Simulation summary

Calculations on an atomically thin sheet of Bi3Sb3Se4Te5 with vdW-DF-C09 yield a calculated band gap of 0.8 eV.
With MACE-MPA-0+D3(BJ) (machine-learned potential), we obtain for a neutral B interstitial in BiTe (P-3m1) (36-atom cell, Bi-rich) a formation energy of 2.7 eV.
With r2SCAN+rVV10, we obtain for a sheet of MoSeTe (R3m) (4 layers) (remark: doubtful) a work function φ of 5.6 eV.
With LDA, we obtain for a (001)-oriented surface of rubidium fluoride (Fm-3m) (16.4 Å slab) a surface energy per unit area of 0.2 J/m^2.
Calculations on Br_Te (site 1 of 3) in VMoSeTe3 (P3m1) (substitution level 1/12) with LDA yield a spin polarization near the Fermi level of -16.52 %, a total magnetization of the cell of 2.377 μB and a maximum atom-resolved spin moment of 0.749 μB.
Calculations on the (100) surface of Fe6AlAsN2 (I-42m) (7.8 Å film) with PBEsol yield an electronic density of states near the Fermi level (within about 0.2 eV) of 0.989 states/eV per atom, a spin polarization near the Fermi level of -36.00 % and a maximum atom-resolved spin moment of 2.204 μB.
With r2SCAN, we obtain for V_Al^0 (site 2 of 2) in SnAl3 (I4/mmm) (calculated in a cell of 32 atoms) an avg. 1NN radial relaxation around the defect (+ outward, − inward) of -0.043 Å and a greatest distance moved by any host atom of 0.203 Å.
Calculations on AlScY2N4 (R-3m) with SevenNet-0 (machine-learned potential) yield an enthalpy of formation of -1.5 eV/atom.
Calculations on C_N (site 6 of 6) in AlGaN2 (P3m1) (substitution level 1/24) with r2SCAN yield a ΔE_sub of 3.9 eV.
Calculations on a (10-11)-oriented surface of Ag2BaS2 (P-3m1) (13.5 Å slab) with PBEsol (remark: doubtful: it includes the strain energy of another functional's geometry) yield a surface energy per unit area of 0.6 J/m^2.
With PBEsol, we obtain for a (110)-oriented surface of TlCsClBr (P4mm) (10.3 Å slab) (remark: doubtful: it includes the strain energy of another functional's geometry) a surface energy per unit area of 0.1 J/m^2.
Calculations on Ga_P^0 (site 3 of 4) in Al2Ga3InP6 (R3) (24-atom supercell, elemental reference states) with r2SCAN+rVV10 (remark: doubtful: it includes the strain energy of another functional's geometry) yield a formation energy of 2.9 eV.
Calculations on a (0001)-oriented surface of low quartz (silica) (9.2 Å slab) with PBE yield a surface energy per unit area of 2.2 J/m^2. As measured, SiO2 (quartz, P3121) has a mean surface energy of 0.78 J/m² (powder).
With LDA, we obtain for MoWSe4 (Pmma) a calculated band gap of 0.8 eV. In experiments on Mo0.5W0.5Se2 (monolayer, P63/mmc), the optical gap is 1.65 eV (monolayer, 12 K, photoluminescence).
Calculations on Nb2Ta2Y3LaO16 (C2) with r2SCAN yield a density of 6.598 g cm⁻³, a mean nearest-neighbor separation of 1.963 Å, a cell parameter a of 7.725 Å, a cell length b of 11.10 Å, a lattice parameter c of 7.110 Å and an interaxial angle β in the conventional cell of 93.00 deg.
Calculations on the (010) surface of Ta2W3Mo (Cmm2) (9.1 Å film) with PBEsol yield a work function φ of 4.8 eV.
With r2SCAN, we obtain for the (10-10) surface of PbZnSSe (P63mc) (10.2 Å film) a calculated band gap of 1.4 eV.
With PBE, we obtain for a (110) film of NiAl (about 12 Å thick, with Si for the outermost Al) an electronic density of states near the Fermi level (within about 0.2 eV) of 0.410 states/eV per atom.
With PBE, we obtain for a (11-20)-oriented surface of WHfN2 (P-6m2) (8.8 Å slab) a surface energy per unit area of 2.3 J/m^2.
With PBEsol, we obtain for the (010) surface of Hf2Zr3N5 (Immm) (6.8 Å film) a surface energy per unit area of 1.7 J/m^2.
Calculations on a (010)-oriented surface of o-zirconium ruthenium phosphide (5.8 Å slab) with vdW-DF-C09 (remark: doubtful: it includes the strain energy of another functional's geometry) yield a surface energy per unit area of 2.8 J/m^2.
With PBE+D3(BJ), we obtain for V_Sn^0 in PtSnSSe3 (P3m1) (24-atom supercell, elemental reference states) a formation energy of 3.9 eV.
Calculations on a sheet of In10AlGaTe12 with rSCAN (remark: doubtful) yield a conduction band minimum below the vacuum level of 3.9 eV.
With MEAM (force field), we obtain for the (001) surface of rock-salt TiN (Fm-3m) (18.9 Å film) a surface energy per unit area of 1.8 J/m^2.
With HSE06@PBE, we obtain for the (110) surface of AlTaO4 (I41md) (6.9 Å film) a conduction band minimum below the vacuum level of 3.9 eV.
With PBE+D3(BJ), we obtain for Na_Cs in Rb3CsH4 (Pm-3m) (substitution level 1/4) (remark: doubtful: it includes the strain energy of another functional's geometry) a ΔE_sub of 0.5 eV.
With HSE06@PBE, we obtain for a sheet of InGaSSe (P63mc) (1 layer) a calculated band gap of 2.7 eV.
Calculations on Mn_Mg (next to 2 Se and 2 Te) in Mg3SeTe2 (I-4m2) (6.67% Mn-doped) with HSE06 yield a calculated widest gap in the density of states around EF of 2.914 eV, a calculated occupied-unoccupied gap of 2.914 eV, a total magnetization of the cell of 5 μB and a maximum atom-resolved spin moment of 4.492 μB.
Calculations on SnHfZn2O6 (Cm) with HSE06@PBE yield a calculated band gap of 3.4 eV.
Calculations on V_Se^0 (next to 1 Bi and 2 Sb) in a sheet of BiSbSe2Te (calculated in a cell of 20 atoms) with HSE06@PBE yield a calculated widest gap in the density of states around EF of 0.730 eV and a calculated occupied-unoccupied gap of 0.528 eV.
With PBE, we obtain for reidite (zirconium silicate) a cell parameter a of 4.773 Å and a lattice parameter c of 10.60 Å. As measured, ZrSiO4 (I41/a) has a = 4.738, c = 10.506 Å.
Calculations on Mo2WS3Se3 (Cm) with PBE+D3(BJ) yield a V/N of 19 Å³/atom.